DFT results

DFT-PBE gives SnGe2SiO8 (Pmmm) an a of 2.945 Å, a b lattice parameter of 6.338 Å and a unit-cell edge length c of 6.456 Å. DFT-PBEsol gives KHgSb (P6_3/mmc) an a of 4.802 Å, a ρ of 5.968 g/cc, an average distance from each atom to its closest neighbor of 3.097 Å and a smallest interatomic separation of 2.772 Å. In the lab, it shows a = 4.78, c = 10.22 Å (powder diffraction).